isoferroplatinum (Pt3Fe) by TPSS (remark: not the ground state; doubtful) -> electronic density of states near the Fermi level (within about 0.4 eV) 0.981 states/eV per atom, spin polarization near the Fermi level -32.69 %
alpha-LiBi, (110) facet, 11.8 Å thick layer by WC (remark: doubtful: it includes the strain energy of another functional's geometry) -> γ_surf 0.42 J/m^2
SnGe2N4 (P21/m) by r2SCAN -> volume per atom 13.7 Å^3/atom
K4NaCl5 (C2/m, monoclinic), (100) facet, 12.8 Å thick layer by HSE06 -> calculated direct gap Eg,dir 4.720 eV
InAl2GaO6 (R3, rhombohedral) by HSE06 (remark: doubtful: it includes the strain energy of another functional's geometry) -> mixing enthalpy with respect to R3 InGa3O6 and R3 InAl3O6 0.803 meV/atom
rock-salt zinc monoxide, (110) facet, 13.8 Å thick layer by BLYP -> ionisation energy 5.01 eV; vs measured: ZnO (P63mc): ionisation energy = 7.92 eV
SnGe2Te3 (Cm), (010) surface, 8.5 Å film by PBEsol -> ionisation energy 4.54 eV
elemental bismuth-I, (11-20) facet, 11.5 Å thick layer by LDA (remark: doubtful) -> electronic density of states near the Fermi level (within about 0.2 eV) 0.130 states/eV per atom
ceria (CeO2) (Fm-3m) by PBEsol -> calculated direct gap Eg,dir 1.989 eV; vs measured: smallest direct gap = 3.27 eV (cubic fluorite, powder, UV-vis absorption)
BC8 carbon by r2SCAN -> mass density 3.567 g/cm^3, ⟨dNN⟩ 1.450 Å, a 4.473 Å, mean separation ⟨d⟩ between carbon and its 4 closest neighbors 1.585 Å; vs measured: C (phase not stated): density = 2.25 g/cm³
MoGeSi (Cmcm, orthorhombic) by optB88-vdW -> electronic density of states near the Fermi level (within about 0.4 eV) 0.194 states/eV per atom
HgMg3S2Se2 (P3m1, trigonal), (11-20) facet, 10.4 Å thick layer by r2SCAN+D3(BJ) -> CBM depth below vacuum 3.95 eV
Ba2ZrSnO6 (P4/mmm), neutral Ba vacancy, 30-atom cell, from the pure elements by PBEsol (remark: doubtful) -> energy of formation 9.07 eV
In2SeS (P-3m1) by PBE0 -> calculated Eg 2.00 eV
GaAlP2 (P-4m2) by PBE -> volume per atom 20.9 Å^3/atom
MoNbAs2 (P-3m1, trigonal), (10-10) facet, 8.6 Å thick layer by PBE -> γ_surf 1.36 J/m^2
Mg6S2Se3Te (Pm, monoclinic) by PBEsol -> electron effective mass m* 0.20 m_0
beta-LiAl (Fd-3m), (110) surface, 4.5 Å film by LDA -> electronic density of states near the Fermi level (within about 0.2 eV) 0.325 states/eV per atom
NbMoAl10 (R-3, rhombohedral), neutral Mo vacancy defect (VMo), relative to the pure elements, supercell of 48 atoms by rVV10 (remark: doubtful: it includes the strain energy of another functional's geometry) -> energy of formation 2.88 eV
zirconium(IV) silicate (ZrSiO4) (I4_1/amd, tetragonal), (110) facet, 7.0 Å thick layer by PBEsol -> γ_surf 1.27 J/m^2
rhombohedral BiFeO3 (R3c) by HSEsol (remark: not the ground state) -> maximum local spin moment 4.236 μ_B; vs measured: ordered moment = 3.9 μB (for Fe, give or take 0.2, including the spin that spreads onto neighbouring oxygen, at 5 K, by inelastic neutron scattering, on a single crystal)
Mo4STe7 (Pm), sheet, 1 layer by PET-OMat-S (machine-learned potential) (remark: doubtful: it includes the strain energy of another functional's geometry) -> enthalpy of formation -0.27 eV/atom
V2RuFe (P4/mmm, tetragonal) by SevenNet-l3i5 (machine-learned potential) -> enthalpy of formation -0.25 eV/atom
TaPtAl2 (Pmc21), (010) surface, 11.3 Å film by r2SCAN (remark: doubtful: it includes the strain energy of another functional's geometry) -> γ_surf 2.39 J/m^2